Calculated properties

Sn<sub>3</sub>HfSe<sub>6</sub>S<sub>2</sub>, isolated sheet by r2SCAN => ionization potential (IP) 6.39 eV
3R-MoS<sub>2</sub>, isolated sheet, 3 layers thick by PBEsol (remark: doubtful) => ionization potential (IP) 5.36 eV [measured: MoS2 (2H monolayer, P63/mmc): ionisation energy 6.02 eV (monolayer, UPS)]
GeS<sub>2</sub> (P4<sub>2</sub>/nmc), isolated sheet, 1-layer-thick film by PBEsol+D3 => ionization potential (IP) 5.60 eV
epsilon-GaSe, isolated sheet, 4 layers thick by HSE06@PBE => ionization potential (IP) 5.54 eV [measured: GaSe (P-6m2): ionisation energy 5.4 eV (ultraviolet photoemission in ultrahigh vacuum)]
In<sub>5</sub>PAs<sub>3</sub>Sb (R3m), (11-20) surface, 6.5 Å slab by PBEsol => ionization potential (IP) 4.92 eV
KRbCl<sub>2</sub> (P4/mmm), (110) surface, 6.3 Å slab by LDA => ionization potential (IP) 6.23 eV
Al<sub>2</sub>GaSrAs (P3m1), (11-20) surface, 4.2 Å slab by PBEsol => ionization potential (IP) 3.96 eV
AlInSc<sub>3</sub>N<sub>5</sub> (I4mm), (110) surface, 4.5 Å slab by PBE => ionization potential (IP) 3.57 eV
SnGeSe<sub>2</sub>, isolated sheet by HSE06 (remark: doubtful) => ionization potential (IP) 5.15 eV
rhombohedral AlBiO<sub>3</sub> (R3c), (11-20) surface, 8.0 Å slab by PBEsol => ionization potential (IP) 5.76 eV
CdMnTe2 (P-3m1), (11-20) surface, 4.2 Å film by PBE => ionization potential (IP) 5.16 eV
Pt<sub>2</sub>SSe<sub>3</sub> (Pm), isolated sheet, 1-layer-thick film by LDA (remark: doubtful) => ionization potential (IP) 5.86 eV
Ge<sub>4</sub>SSe<sub>3</sub>, isolated sheet by LDA => ionization potential (IP) 4.43 eV
In<sub>2</sub>PSb (R3m), (11-20) surface, 6.6 Å slab by PBE => ionization potential (IP) 4.70 eV
2H-AlP, (10-10) surface, 16.7 Å slab by r2SCAN => ionization potential (IP) 5.90 eV
HfS2, sheet by PBE => ionization potential (IP) 6.43 eV